formula; symmetry; measured; theory; remark; calculated Eg^SOC [eV]
U2AsN2; P-3m1; -; r2SCAN; -; 0.00
PtSbSe; P213; -; r2SCAN; -; 0.00
Cu2CdGeTe2Se2; Fmm2; -; r²SCAN+rVV10; -; 0.00
Cs3In2I7; I4/mmm; -; r²SCAN+rVV10; -; 0.00
RuTa4S8; P63/mmc; -; r2SCAN; -; 0.00
CrRh2Te4; C2/m; -; r2SCAN; -; 0.00
Sr3W2N6; I4/mmm; -; r2SCAN; -; 0.00
FeIr3; Pm-3m; -; r2SCAN; -; 0.00
Cd2Sn2SbAs3; C2; -; r²SCAN+rVV10; -; 0.00
Hg2SnGeAs4; I-4; -; r²SCAN+rVV10; -; 0.00
Cu2MgSnSe4; P-42m; -; r2SCAN; -; 0.00
U2OsC2; I4/mmm; -; r2SCAN; -; 0.00
Cu2HgSnSeS3; Cm; -; r2SCAN; -; 0.00
Ba2Mn3Sb2O2; I4/mmm; -; r2SCAN; -; 0.00
LaTe2; Pma2; -; r²SCAN+rVV10; -; 0.00
2H-NbTe2; P63/mmc; NbTe2 (C2/m): band gap 0 eV (a metal, no gap); r²SCAN+rVV10; -; 0.00
B2 ThTe; -; -; r²SCAN+rVV10; -; 0.00
SmTe2; P4/nmm; -; r²SCAN+rVV10; 4f levels left out; 0.00
Ac3Au2; Pnma; -; r2SCAN; -; 0.00
NdTe2; P4/nmm; band gap 0.48 eV; r²SCAN+rVV10; 4f levels left out; 0.00
HfTe3; P21/m; -; r²SCAN+rVV10; -; 0.00
Hf2TlC MAX phase; -; -; r2SCAN; -; 0.00
NiBi2; C2/m; -; r²SCAN+rVV10; -; 0.00
YbCu2Si2; I4/mmm; band gap 0 eV (a metal, no gap); r2SCAN; -; 0.00